| Crystal | Space group | System | observed | Functional | Remark | Result |
|---|---|---|---|---|---|---|
| Ag2VAlO4 (silver vanadium aluminum oxide) | Imma | - | - | PBE+U | - | E_f -1.76 eV atom⁻¹ |
| intermetallic YMn2Al3 | P6/mmm | - | - | PET-OMat-S (machine-learned potential) | - | E_f -0.31 eV atom⁻¹ |
| In5GaN6 (indium gallium nitride) | P31m | +3% uniaxial strain along [1-100] | - | DFT-LDA | - | average strain perpendicular to the loading direction -0.950 % |
| SnCdO2 | P4mm | on the lattice of SnZnO2 | - | PBE+D3(BJ) | - | electron effective mass m* 0.34 m₀ |
| intermetallic Cu2AuIn | F-43m | at 16 GPa | - | PBEsol+D3(BJ) | - | electronic DOS in a window of about ±0.2 eV centered on the Fermi energy 0.241 states/eV per atom; average electron speed at the Fermi level 13.40 10⁵ m/s |
| YLu2ScO6 (yttrium lutetium scandium oxide) | R3 | +1% biaxial strain in the (11-20) plane, other dimensions held | - | DFT (PBEsol) | doubtful | mh* (harmonic average over directions) 1.204 m₀ |
| TaCo2Al | P4/mmm | - | - | DFT (PBEsol) | - | wavenumber of the lowest-lying optical phonon at the Brillouin zone centre (negative if imaginary) 144.1 cm^-1 |
| AsS | Fm-3m | - | - | DFT-LDA | doubtful | electronic DOS in a window of about ±0.2 eV centered on the Fermi energy 0.617 states/eV per atom; average electron speed at the Fermi level 11.83 10⁵ m/s |
| WGe2O6 | C222 | - | - | DFT (PBE) | - | E_f -1.51 eV atom⁻¹ |
| Rb3TaO8 (rubidium tantalum oxide) | I-42m | - | volume 16.76 Å³/atom (diffraction) | DFT (PBEsol) | - | volume 16.5 A^3/atom |
| Ga2AlN3 (gallium aluminum nitride) | P6_3mc | - | - | DFT (PBEsol) | - | electron effective mass m* 0.22 m₀ |
| MgO (magnesium oxide) | - | 2D form | - | DFT (PBE) | - | mean nearest-neighbor separation 2.001 Å; thickness t measured between outermost atomic centres 0.000 Å; lattice parameter along the a axis 2.830 Å; mean distance between the magnesium site and the 4 closest atoms 2.001 Å |